First-principles data

* CdZnSnGeO6 (R3): r2SCAN volume 11 Å³ per atom
* ScN, slab cut parallel to the (001) plane, about 11 Å thick: revPBE density of electronic states g(E) within roughly 0.2 eV on either side of the Fermi level 0.015 states/eV per atom
* WZnO4 (P2/c), Cu substituting for Zn, 1 in 4: MS2 net μ_spin per cell 1 Bohr magnetons, maximum atom-resolved spin moment 0.723 Bohr magnetons
* 1T-LiTiS2 (P-3m1), (10-10) surface, 11.7 Å film: r2SCAN (remark: doubtful: it includes the strain energy of another functional's geometry) specific surface energy 0.6 J m-2
* IrRuNi2Cu4Al8 (Immm): WC calculated band gap 0.0 eV
* ferroelectric LiTaO3 (R3c): PBEsol volume 11 Å³ per atom [measured: volume 10.57 Å³/atom (293 K, diffraction)]
* HfZrTi4N6 (C2/m), (100) surface, 13.8 Å film: r2SCAN (remark: doubtful: it includes the strain energy of another functional's geometry) specific surface energy 3.0 J m-2
* 2H-NbS2: PBE+D3(BJ) volume 19 Å³ per atom
* ordered ZnS0.4Te0.6 (R3m): PET-OMat-S+D3(BJ) (machine-learned potential) incompressibility 55 GPa
* CuBa (P63/mmc): r2SCAN volume 36 Å³ per atom
* InSb, slab cut parallel to the (110) plane, about 9 Å thick, with As for the outermost Sb: HSE06@PBE calculated band gap 1.0 eV
* Sc5YN6 (C2/m): PET-OMat-S (machine-learned potential) lowest q = 0 optical phonon frequency ν_opt (minus sign if imaginary) 160.3 cm-1
* α-Si3N4 (P31c), Ga substituting for Si (site 1 of 2), 1 in 12: PBE0 calculated highest occupied to lowest unoccupied eigenvalue gap 0.000 eV
* NbHfTe4 (P-6m2), As substituting for Te (next to 3 Nb), 6.25% As: rev-vdW-DF2 density of electronic states g(E) within roughly 0.4 eV on either side of the Fermi level 0.517 states/eV per atom
* VNbO5 (010) (Cm), 9.2 Å film: PBE (remark: doubtful: it includes the strain energy of another functional's geometry) specific surface energy 0.5 J m-2
* PbSbS2Br (100) (C2/m), 13.7 Å film: WC electron affinity χ 4.2 eV
* BaCuZnAs2 (I-4m2), Hf substituting for Ba, 1 in 5: PBE substitution energy 1.6 eV
* IrNiGeSi (Pmc21), (010) surface, 11.8 Å film: rev-vdW-DF2 (remark: doubtful: it includes the strain energy of another functional's geometry) specific surface energy 2.7 J m-2
* HfSnO4 (P-421m), (100) surface, 9.7 Å film: PBEsol (remark: doubtful: it includes the strain energy of another functional's geometry) specific surface energy 1.4 J m-2
* ordered Hf0.5Ti0.5N (010) (Pmmn), 8.8 Å film: PBEsol specific surface energy 1.6 J m-2
* ordered AlP0.5Sb0.5 (11-20) (P3m1), 8.2 Å film: HSEsol calculated band gap 1.8 eV
* GaBi, (110) film, about 9 Å thick: PBEsol a-axis lattice constant 4.477 Å, cell parameter along the b axis 6.332 Å, avg. NN distance r_NN 2.733 Å, vertical height h between the lowest and highest atoms 7.350 Å
* TiTaSi4 (Amm2), neutral Ti vacancy, 30-atom cell: rev-vdW-DF2 density of electronic states g(E) within roughly 0.4 eV on either side of the Fermi level 0.339 states/eV per atom
* scheelite-type ReAgO4 (001), 8.7 Å film: r2SCAN avg. NN distance r_NN 1.874 Å, film thickness t from the outermost nuclear positions 7.834 Å, min. internuclear distance 1.733 Å